Calculated properties

Crystal; Space group; Case; Method; Remark; Result; experimental value
AlB3As4; Cm; -; GGA-PBEsol; -; formation enthalpy 0.03 eV/atom; -
Tl2SiF6; Fm-3m; on the lattice of Cs2SiF6; HSE06+BSE; -; "binding energy of the lowest Q = 0 exciton 1.326 eV; lowest optically allowed excitonic transition energy 5.283 eV; refractive index at 589 nm including excitonic effects 1.708"; unstrained Tl2SiF6 (Fm-3m): refractive index = 1.546 (powder, at 589 nm, grain immersion in white light)
Pt4Ni6LiAu; I4/mmm; on the lattice of Pt4Pd6LiAu; HSE12s; -; magnetic moment 0.62 Bohr magnetons per atom; -
RbHS; Cmcm; at 1.5 GPa; r2SCAN meta-GGA; -; volume per atom 23.5 Å³/atom; -
Ti2SeS; Imma; on the lattice of Zr2SeS; r2SCAN meta-GGA; -; frequency of the lowest Γ-point optical mode (negative values denote imaginary frequencies) -114.7 cm^-1; -
Sr3CoO6; C2/m; on the lattice of Ba3CoO6; SevenNet-0 (machine-learned potential); without LO-TO splitting; ω_max(Γ) 522 cm^-1; -
Y2CuIn; Fm-3m; -; r2SCAN meta-GGA; -; volume per atom 24.1 Å³/atom; -
TiRhAl2; P4mm; -; r2SCAN meta-GGA; -; volume per atom 14.8 Å³/atom; -
FeSi-type RuGe; -; -2% uniaxial strain along [001]; r2SCAN meta-GGA; -; "total energy per atom referenced to zero strain 2.922 meV/atom; uniaxial stress σ (positive in tension) -3.373 GPa"; -
V2O; P-3m1; -; HSE06 hybrid DFT; -; "mean density of states in a window of roughly ±0.2 eV centred on EF 0.444 states/eV per atom; mean carrier speed at the Fermi energy 3.459 10⁵ m/s"; -
MgHgS2; I-42d; -; MS2; -; effective mass of electrons 0.21 m0; -
ScCo3B2; P6/mmm; +1% uniaxial strain along [11-20]; GGA-PBEsol; -; frequency of the lowest Γ-point optical mode (negative values denote imaginary frequencies) 160.8 cm^-1; -
Sr5MgS6; C2/m; -1.2% uniaxial strain along [010]; r2SCAN meta-GGA; -; volume per atom 25.8 Å³/atom; -
LiCaZnF6; P312; on the lattice of LiSrZnF6; PET-MAD-S 1.6 (machine-learned potential); without LO-TO splitting; ω_max(Γ) 419 cm^-1; -
Cd4SbAsBr2; I-4; -; GGA-PBEsol; -; effective mass of electrons 0.06 m0; -
CoCu2In2; P3m1; at 4 GPa; r2SCAN meta-GGA; "doubtful; without LO-TO splitting"; ω_max(Γ) 227 cm^-1; -